{"formula": "MgSc6N7", "sg": "R-3", "xc": "r2SCAN", "total magnetic moment per atom [μB/atom]": 0.00}
{"formula": "NaGa₇Hf₂N₁₀", "sg": "P3m1", "xc": "r2SCAN", "total magnetic moment per atom [μB/atom]": 0.00}
{"formula": "pyrochlore Y₂Mn₂O₇", "xc": "r2SCAN+U", "total magnetic moment per atom [μB/atom]": 0.55, "lab value": "saturation moment per atom = 0.4818 μB (powder, 5 K, magnetization versus field)"}
{"formula": "zinc-blende InP", "sg": "F-43m", "xc": "HSE06", "total magnetic moment per atom [μB/atom]": 0.00}
{"formula": "SrCaCuO2I2", "sg": "P4nc", "xc": "optB88-vdW", "total magnetic moment per atom [μB/atom]": 0.00}
{"formula": "TlPdO₂", "sg": "Imma", "xc": "PBEsol", "total magnetic moment per atom [μB/atom]": 0.00}
{"formula": "Ta2Ag", "sg": "C2/m", "xc": "r2SCAN", "total magnetic moment per atom [μB/atom]": 0.00}
{"formula": "NbAsO5", "sg": "P-1", "xc": "r2SCAN", "total magnetic moment per atom [μB/atom]": 0.00}
{"formula": "Al₂Cr₄O₉", "sg": "P-3c1", "xc": "HSE06", "total magnetic moment per atom [μB/atom]": 0.00}
{"formula": "MgZrBr₃", "sg": "C2/m", "xc": "r2SCAN", "total magnetic moment per atom [μB/atom]": 0.00}
{"formula": "zincblende scandium monophosphide", "xc": "r2SCAN", "total magnetic moment per atom [μB/atom]": 0.00}
{"formula": "La₉Gd₃OCl₃₄", "sg": "Pm", "xc": "r2SCAN", "remark": "the magnetic order is undecided", "total magnetic moment per atom [μB/atom]": 0.15}
{"formula": "Ta₂IrAl₃", "sg": "Pm", "xc": "r2SCAN", "total magnetic moment per atom [μB/atom]": 0.00}
{"formula": "As2S15", "sg": "C2/c", "xc": "r2SCAN+rVV10", "total magnetic moment per atom [μB/atom]": 0.00}
{"formula": "Li₂PdSn", "sg": "F-43m", "xc": "r2SCAN", "total magnetic moment per atom [μB/atom]": 0.00}
{"formula": "CuVMoO₆", "sg": "C2/m", "xc": "r2SCAN+U+rVV10", "total magnetic moment per atom [μB/atom]": 0.00}